First-principles data

[GW (G0W0 from r²SCAN)] Cd5ZnS6 in R3, rhombohedral: calculated largest spacing between adjacent energy levels near the Fermi level = 2.374 eV, calculated HOMO-LUMO energy gap ΔEHL = 2.374 eV
[DFT-HSE06] ordered In2S1.5Se1.5 in Cm, monoclinic, Br dopant on a Se site (site 2 of 3), 1 of 9 replaced: calculated largest spacing between adjacent energy levels near the Fermi level = 1.610 eV, calculated HOMO-LUMO energy gap ΔEHL = 0.000 eV
[DFT-HSE06] BaCrP2O7 in P-1, triclinic, neutral vacant O site (site 3 of 7), supercell size: 44 atoms: calculated largest spacing between adjacent energy levels near the Fermi level = 4.096 eV, calculated HOMO-LUMO energy gap ΔEHL = 4.096 eV, total magnetic moment per cell = 16 μB, largest single-site spin moment (m_max) = 3.346 μB
[DD-r²SCANH] bridgmanite (MgSiO3) in Pnma, orthorhombic, Sn dopant on a Si site, doped with 25% tin: calculated largest spacing between adjacent energy levels near the Fermi level = 8.084 eV, calculated HOMO-LUMO energy gap ΔEHL = 8.084 eV [expt.: undoped MgSiO3 (enstatite, Pbca): band gap = 8.8 eV (300 K, normal-incidence specular reflectance)]
[r²SCANh] orthorhombic SiSe2, Cd dopant on a Si site, 1 of 12 replaced: calculated largest spacing between adjacent energy levels near the Fermi level = 2.028 eV, total magnetic moment per cell = 2 μB, largest single-site spin moment (m_max) = 0.268 μB [expt.: undoped SiSe2 (phase not stated): band gap = 2.4 eV]
[DFT-PBEsol] GeS2 in Fdd2, Si substituting for S (site 2 of 3), 1 in 24: calculated largest spacing between adjacent energy levels near the Fermi level = 1.709 eV, calculated HOMO-LUMO energy gap ΔEHL = 1.709 eV [expt.: undoped GeS2 (amorphous, glass): optical gap = 3.2 eV (approximate)]
[TASK] beta-Sr2SiO4 in P21/c, monoclinic, Be dopant on a Si site, 1 of 4 replaced: calculated largest spacing between adjacent energy levels near the Fermi level = 5.698 eV, calculated HOMO-LUMO energy gap ΔEHL = 1.254 eV
[DFT-HSE06] Fr2ZnTe2 in C2/c: calculated largest spacing between adjacent energy levels near the Fermi level = 2.493 eV, calculated HOMO-LUMO energy gap ΔEHL = 2.493 eV
[DD-r²SCANH] CdSiP2 in I-42d, tetragonal, Se dopant on a Si site, 1 of 8 replaced: calculated largest spacing between adjacent energy levels near the Fermi level = 1.045 eV, calculated HOMO-LUMO energy gap ΔEHL = 1.045 eV [expt.: undoped CdSiP2 (I-42d): band gap = 2.2 eV]
[evGW@r²SCAN] In3Ga4AlAs8 in Amm2, orthorhombic, neutral antisite Al on the In sublattice (site 3 of 3), supercell size: 32 atoms: calculated largest spacing between adjacent energy levels near the Fermi level = 1.081 eV, calculated HOMO-LUMO energy gap ΔEHL = 1.081 eV
[DD-RSH-CAM] In3Al3P2As4 in P3m1: calculated largest spacing between adjacent energy levels near the Fermi level = 1.394 eV, calculated HOMO-LUMO energy gap ΔEHL = 1.394 eV
[DFT-HSE06] Mg2Zn3S4Te in Cm, monoclinic: calculated largest spacing between adjacent energy levels near the Fermi level = 1.153 eV, calculated HOMO-LUMO energy gap ΔEHL = 1.153 eV
[HISS] B3P2Sb in P3m1, trigonal, neutral antisite B on the P sublattice (site 4 of 4), supercell size: 48 atoms (remark: doubtful: the moment doesn't fit the electron count, so bands are partly filled on this k-mesh): calculated largest spacing between adjacent energy levels near the Fermi level = 0.881 eV, calculated HOMO-LUMO energy gap ΔEHL = 0.000 eV, total magnetic moment per cell = 1 μB, largest single-site spin moment (m_max) = 0.230 μB
[DFT-PBEsol] t-HfO2, vanadium dopant on a Hf site, doped with 6.25% vanadium (remark: doubtful): calculated largest spacing between adjacent energy levels near the Fermi level = 2.446 eV [expt.: undoped HfO2 (phase not stated): band gap = 5.68 eV]
[HSE06+D3(BJ)] Y2CI2 in R-3m: calculated largest spacing between adjacent energy levels near the Fermi level = 1.039 eV, calculated HOMO-LUMO energy gap ΔEHL = 1.039 eV
[DFT-HSE06] ordered PbS0.4Te0.6 in C2/m, monoclinic, Bi dopant on a Te site (site 1 of 2), 1 of 9 replaced: calculated largest spacing between adjacent energy levels near the Fermi level = 0.709 eV, calculated HOMO-LUMO energy gap ΔEHL = 0.000 eV
[DFT-HSE06] SiP, Ge dopant on a Si site in a sheet, 1 of 32 replaced: calculated largest spacing between adjacent energy levels near the Fermi level = 2.105 eV, calculated HOMO-LUMO energy gap ΔEHL = 2.105 eV
[B3LYP] Ga2Al4P3As3 in Pm, monoclinic, Sn dopant on an As site (site 3 of 3), 1 of 6 replaced (remark: doubtful): calculated largest spacing between adjacent energy levels near the Fermi level = 0.914 eV, total magnetic moment per cell = 0.000 μB, largest single-site spin moment (m_max) = 0.000 μB
[DFT-HSE06] CuCNS in P63mc, hexagonal, W dopant on a Cu site, 1 of 8 replaced (remark: doubtful): calculated largest spacing between adjacent energy levels near the Fermi level = 0.948 eV [expt.: undoped CuCNS (P63mc): band gap = 3.6 eV]
[DD-r²SCANH] KInW2O8 in P-3m1, trigonal, neutral He interstitial, supercell size: 36 atoms: calculated largest spacing between adjacent energy levels near the Fermi level = 8.538 eV, calculated HOMO-LUMO energy gap ΔEHL = 8.538 eV
[DFT-PBEsol] HgAl2S4 in I-4, neutral Hg-on-S antisite, 35-atom cell: calculated largest spacing between adjacent energy levels near the Fermi level = 1.577 eV, calculated HOMO-LUMO energy gap ΔEHL = 0.111 eV
[revM11] ferroelectric LiTaO3, Ag dopant on a Ta site, 1 of 14 replaced (remark: doubtful): calculated largest spacing between adjacent energy levels near the Fermi level = 8.003 eV [expt.: undoped LiTaO3 (R3c): band gap = 4.53 eV (powder, diffuse reflectance)]
[r²SCAN+D4] In2S3 in Cm: calculated largest spacing between adjacent energy levels near the Fermi level = 1.245 eV, calculated HOMO-LUMO energy gap ΔEHL = 1.245 eV [expt.: In2S3 (I41/amd): band gap = 2.12 eV (powder, optical characterisation)]
[HISS] K2FeC4O4 in Fddd, orthorhombic, Co dopant on a Fe site, 1 of 4 replaced: calculated largest spacing between adjacent energy levels near the Fermi level = 2.623 eV, calculated HOMO-LUMO energy gap ΔEHL = 1.101 eV, total magnetic moment per cell = 1 μB, largest single-site spin moment (m_max) = 0.376 μB
[DFT-HSE06] ordered Sn0.5Ge0.5Te in C2, monoclinic, Tl dopant on a Sn site (site 2 of 3), 1 of 9 replaced: calculated largest spacing between adjacent energy levels near the Fermi level = 0.433 eV, calculated HOMO-LUMO energy gap ΔEHL = 0.000 eV
[DFT-HSE06] HfSe3 in P21/m, monoclinic, Cr dopant on a Hf site, 1 of 8 replaced: calculated largest spacing between adjacent energy levels near the Fermi level = 0.937 eV, calculated HOMO-LUMO energy gap ΔEHL = 0.937 eV, total magnetic moment per cell = 2 μB, largest single-site spin moment (m_max) = 3.078 μB [expt.: undoped HfSe3 (ZrSe3 type, P21/m): optical gap = 1.02 eV (diffuse reflectance spectroscopy)]
[HLE17] CaNb2O6 in C2/m, monoclinic: calculated largest spacing between adjacent energy levels near the Fermi level = 3.829 eV, calculated HOMO-LUMO energy gap ΔEHL = 3.829 eV
[HSEsol] hexagonal CsAlF4: calculated largest spacing between adjacent energy levels near the Fermi level = 9.127 eV, calculated HOMO-LUMO energy gap ΔEHL = 9.127 eV
[DFT-PBEsol] CsCoC4O4 in I-4, neutral C vacancy, 40-atom cell (remark: doubtful): calculated largest spacing between adjacent energy levels near the Fermi level = 1.510 eV
[GAM] InGaZnO4 in R3m, rhombohedral, Nb dopant on a Ga site, 1 of 4 replaced: calculated largest spacing between adjacent energy levels near the Fermi level = 1.413 eV, calculated HOMO-LUMO energy gap ΔEHL = 0.000 eV [expt.: undoped InGaZnO4 (R-3m): band gap = 3.27 eV (powder, optical gap)]
[DFT-HSE06] Hg2Zn3SeTe4 in Cm, S substituting for Te (site 3 of 4), 1 in 12: calculated largest spacing between adjacent energy levels near the Fermi level = 0.514 eV, calculated HOMO-LUMO energy gap ΔEHL = 0.514 eV
[DFT (LDA)] stibnite Sb2S3 in Pnma: calculated largest spacing between adjacent energy levels near the Fermi level = 1.058 eV, calculated HOMO-LUMO energy gap ΔEHL = 1.058 eV [expt.: band gap = 1.62 eV]